Si5C in I-4m2, (100) surface, 7.1 Å film, hydrogen-capped by r²SCAN → distance between the film's outermost nuclei other than H 5.605 Å, shortest distance between two atoms other than H 1.904 Å
rhombohedral YLuAl2O6 in R32 by SCAN (remark: doubtful: the cell and its end members may not have kept one structure) → energy of mixing from YAlO3 and LuAlO3 in the R-3c structure 3.796 meV/atom
3R-WS2 in R3m by SevenNet-0+D3(BJ) (machine-learned potential) → volume 17.4 Å³ per atom; vs experimental value: volume = 17.74 Å³/atom (diffraction)
orthorhombic CsRb6Na5O12 in Pmm2 by WC → hole mass (harmonic mean over directions) 4.229 m_e
(001) orthorhombic HfPtSi surface in Pnma, film thickness 11.3 Å by PBEsol → mean distance to the nearest neighbour 2.537 Å, distance between the film's outermost nuclei 9.855 Å, shortest distance between two atoms 2.422 Å
body-centered cubic niobium metal by PBE → density of states within about 0.4 eV of the Fermi level 1.401 states/eV per atom
beta-aluminum trifluoride, neutral F vacancy (site 1 of 4), 24-site supercell by LDA → net spin moment of the cell 1 μB, largest spin moment on one atom 0.530 μB
orthorhombic Si2CO6 in C222 by MACE-MPA-0 (machine-learned potential) → highest zone-centre vibration of the computed cell 1206 cm⁻¹
(001) orthorhombic MnNi2Ge2 surface in Cmcm, film thickness 4.8 Å by LDA (remark: doubtful) → density of states within about 0.2 eV of the Fermi level 1.450 states/eV per atom
monoclinic ordered Si0.5Ge0.25Sn0.25 in Cm by LAK (remark: doubtful: it includes the strain energy of another functional's geometry) → formation energy 0.16 eV per atom
thortveitite-type Mg2As2O7 in C2/m, (110) surface, 15.5 Å film by HSE06@PBE (remark: doubtful: the cells may differ in a second way, such as a distortion that only some of them made, so their differences needn't come from the stated change) → electron affinity 4.00 eV
Ti3Sn in Cmcm, (001) surface, 9.4 Å film by PBEsol → work function 4.35 eV
FeSb in P63/mmc, (10-10) surface, 6.8 Å film by PBEsol → surface energy 1.45 J/m²
(010) orthorhombic digold trioxide surface in Fdd2, film thickness 6.4 Å by PBEsol → electron affinity 6.42 eV
A15 Zr3Sn, Y atom occupying a Zr lattice site, 1 out of 24 by PBEsol → lattice constant a 5.585 Å, mean distance from the doped site to its 14 nearest neighbours 3.287 Å, change in volume per atom 0.967 %
alpha-titanium nitride iodide in Pmmn by MACE-MPA-0 (machine-learned potential) (remark: doubtful: it includes the strain energy of another functional's geometry) → formation energy -1.26 eV per atom
(110) tetragonal ordered Sn0.5Si0.5O2 surface in I41/amd, film thickness 4.6 Å by PBE → calculated smallest direct gap 1.752 eV
TiTaAl4 in Amm2, Sc substituting for Ta, 1 in 6 by PBE → substitution energy -0.70 eV
monoclinic MgLa6In in Cm by PET-OMAD-S (machine-learned potential) → formation energy -0.22 eV per atom
tetragonal Ni3O4 in I41/amd by r²SCAN → density of states within about 0.4 eV of the Fermi level 0.603 states/eV per atom, spin polarisation near the Fermi level 26.49 %, largest spin moment on one atom 1.728 μB
monoclinic ordered Al1.5Ga0.5O3 in Cm by PBE → density 4.086 g/cm³, mean distance to the nearest neighbour 1.812 Å, lattice constant a 12.10 Å, lattice constant b 2.982 Å, lattice constant c 5.720 Å, β of the conventional cell 103.7 °
monoclinic ordered Ta1.5Nb0.5ZrSn in Pm by PBEsol → formation energy -0.16 eV per atom
wurtzite zinc(II) oxide by HSE06@PBE → calculated smallest direct gap 2.457 eV; vs experimental value: band gap = 3.2 eV (bulk)
(100) tetragonal WGeSi surface in I4mm, film thickness 11.4 Å by LDA → work function 4.89 eV